{"formula": "Sr2PtAu", "sg": "Amm2, No. 38", "xc": "DFT-r2SCAN", "average volume per atom [Å³/atom]": 27.8}
{"formula": "monoclinic K3Fe(CN)6", "sg": "P21/c", "experiment": "volume = 18.33 Å³/atom (diffraction)", "xc": "DFT-r2SCAN", "average volume per atom [Å³/atom]": 18.2}
{"formula": "NdGeBO5", "sg": "P21/c, No. 14", "experiment": "volume = 11.85 Å³/atom (diffraction)", "xc": "DFT-r2SCAN", "average volume per atom [Å³/atom]": 11.9}
{"formula": "Pt2ZnGa2", "sg": "P-3m1, No. 164", "xc": "DFT-r2SCAN", "average volume per atom [Å³/atom]": 16.1}
{"formula": "TlPbF3", "sg": "R3c", "xc": "DFT-r2SCAN", "average volume per atom [Å³/atom]": 19.8}
{"formula": "C17H18O4", "sg": "Cc, No. 9", "xc": "r2SCAN+rVV10", "average volume per atom [Å³/atom]": 9.2}
{"formula": "lutetium tungstate (Lu2W3O12)", "sg": "C2/c, No. 15", "xc": "DFT-r2SCAN", "average volume per atom [Å³/atom]": 13.0}
{"formula": "PtCu2Zn3", "sg": "P-3m1, No. 164", "xc": "DFT-r2SCAN", "average volume per atom [Å³/atom]": 13.1}